cubic boron nitride, under uniaxial strain of -1.5% in the [111] direction by PBE+D4 → frequency of the lowest Γ-point optical mode (negative values denote imaginary frequencies) 1049 cm^-1
Al4AsSb3 (Cmmm) by PET-OMat-S (machine-learned potential) → heat of formation 0.19 eV/atom
AlGa2PAs2 (I-4m2) by PET-MAD-S 1.6 (machine-learned potential) → compression modulus 69 GPa
AlGa2Sb3 (I-4m2) by GGA-PBE → compression modulus 45 GPa
NiW (R-3m) by GGA-PBEsol → theoretical VBM–CBM gap 0.00 eV
Hg4SSe3 (P3m1), +2.4% biaxial strain parallel to (0001) by AM05 → atomic volume 28.5 A^3/atom
SnPbO2, two-dimensional (2D) nanosheet, uniaxial strain εxx = -1.5%, x ∥ shortest lattice vector by DFT-LDA (remark: doubtful) → electron affinity (EA) 3.10 eV
Sn4Si4C5Ge3 (Pm), -1.5% biaxial strain parallel to (100) by PET-OMat-S (machine-learned potential) → E_strain 4.417 meV/atom, ⟨σ∥⟩ (tension positive) -2.792 GPa
RuCoGeSi (Pmn21) by MACE-MPA-0 (machine-learned potential) → atomic volume 13.6 A^3/atom
NaScZn4P4 (P2/m) by PET-OMat-S (machine-learned potential) → atomic volume 18.1 A^3/atom
BiSc2SbSe4Te2, two-dimensional (2D) nanosheet by GGA-PBEsol → electron band mass 0.16 m0
tetragonal perovskite strontium stannate by DFT-LDA (remark: doubtful: it includes the strain energy of another functional's geometry) → structural energy difference relative to the Pm-3m form -43.08 meV/atom
Tl2Ga2SeTe3 (Fmm2) by PET-MAD-S 1.6 (machine-learned potential) → atomic volume 30.6 A^3/atom
RuFeAl2 (P4/mmm) by optB86b-vdW (remark: doubtful) → largest atomic spin magnetic moment 0.816 μB
BaCaZr2O6 (P4/mmm), on the lattice of BaSrZr2O6 by GGA-PBE (remark: doubtful) → harmonic average of the effective mass of holes over crystal directions 1.287 m0
In3GaTeSe3 (P3m1), +2% uniaxial strain along [11-20] by TASK → theoretical VBM–CBM gap 1.13 eV
ZrSi5N8 (Pm) by GGA-PBE → electron band mass 1.15 m0
Sr2HfFeO6 (P4/mmm) by GGA-PBEsol → atomic volume 12.2 A^3/atom
ZnMgTe2 (Pm) by GGA-PBE → calculated density 4.500 g/cm^3, nearest-neighbor distance averaged over all atoms 2.718 angstrom
Fe2MnCu3O6 (P-1) by PBE+U → lattice constant a 2.903 angstrom, cell parameter along the b axis 5.757 angstrom, length of lattice vector c 8.087 angstrom
Nb2Ta2Si3Ge (Pm) by PBEsol+SOC → DOS within ~0.2 eV of EF 0.402 states/eV per atom
TiSiC2 (P3m1) by r2SCAN meta-GGA → harmonic average of the effective mass of holes over crystal directions 0.667 m0, polycrystalline shear modulus in the Voigt-Reuss-Hill approximation 89.96 GPa, E_Hill 233.6 GPa, elastic stiffness coefficient c11 357.5 GPa, elastic stiffness coefficient c12 109.2 GPa
VTiO4, two-dimensional (2D) nanosheet, biaxial in-plane strain ε = +0.8% by LDA (VWN) → DOS within ~0.2 eV of EF 0.592 states/eV per atom, spin polarization P close to the Fermi level 98.78 %, largest atomic spin magnetic moment 0.826 μB
beta-silicon nitride, -3% strain along [1-100], no Poisson relaxation by PBE0@PBE → theoretical VBM–CBM gap 6.27 eV [lab value: unstrained Si3N4 (amorphous): band gap = 5.0 eV (stoichiometric)]
ZrTiO4 (P-4m2) by GGA-PBE → theoretical minimum direct energy gap 2.402 eV [lab value: ZrTiO4 (alloy, Pbcn): band gap = 3.65 eV (diffuse reflectance at room temperature)]
NbTaCN (P4/mmm), -1.2% biaxial strain parallel to (100) by GGA-PBEsol → atomic volume 10.6 A^3/atom
ZrCoGe2 (Pmc21) by PET-OMat-S (machine-learned potential) → atomic volume 16.5 A^3/atom
Ta3WSe8 (Cmmm) by WC (remark: doubtful: it includes the strain energy of another functional's geometry) → heat of formation -0.47 eV/atom
B2 RuAl (Pm-3m), +1% biaxial strain in the (111) plane by GGA-PBEsol → atomic volume 13.4 A^3/atom [lab value: unstrained RuAl (Pm-3m): volume = 13.39 Å³/atom (diffraction)]
Au3Li2Cl6 (C2/m), at p = 4.5 GPa by revTPSS (remark: doubtful) → DOS within ~0.4 eV of EF 0.323 states/eV per atom
WMoS2Se2 (Pm), -1% biaxial strain in the (001) plane by HSE06 hybrid DFT (remark: doubtful: it includes the strain energy of another functional's geometry) → E_strain 4.604 meV/atom
AlMo2W (Ama2) by MACE-MPA-0 (machine-learned potential) → atomic volume 15.4 A^3/atom